Simulation summary

formula	space group	case	theory	remark	highest Γ-point phonon frequency [cm⁻¹]	measured
intermetallic Zr3Ir2In3	P-62m, No. 189	-	SevenNet-l3i5 (machine-learned potential)	without LO-TO splitting	167	-
Fr2RhF5 (francium rhodium fluoride)	P4/mmm, No. 123	biaxial ε∥ = -1%, (001) plane	r2SCAN	without LO-TO splitting	512	-
MnP-type WP	-	biaxial ε∥ = +4.5%, (001) plane	PET-OMAD-S (machine-learned potential)	without LO-TO splitting	413	-
Zn2GeO4	Cmmm, No. 65	-	r2SCAN	without LO-TO splitting	740	Zn2GeO4 (R-3): highest zone-centre phonon 802 cm⁻¹ (micro-Raman)
Heusler FeCo2Si	-	-	PBEsol	without LO-TO splitting	329	-
Cd3SnSe4 (cadmium tin selenide)	I-42m, No. 121	+2% strain along the [100] axis, no transverse cell relaxation	PBEsol	without LO-TO splitting	169	-
intermetallic TaWCr2	Fm-3m, No. 225	-	LDA	without LO-TO splitting	293	-
ordered HfS1.75Te0.25	Pm, No. 6	-	r²SCAN+D3(BJ)	without LO-TO splitting	335	-
InGaAl3N5 (indium gallium aluminum nitride)	R3m, No. 160	-	PET-MAD-S 1.6 (machine-learned potential)	without LO-TO splitting	830	-
Zn3HgSe2Te2	R3m, No. 160	-	PBEsol	without LO-TO splitting	220	-
TaB	Cmcm	-0.75% uniaxial strain along [001]	r2SCAN	without LO-TO splitting	632	-
intermetallic RhNiAl2	Fm-3m, No. 225	-	SevenNet-l3i5 (machine-learned potential)	without LO-TO splitting	267	-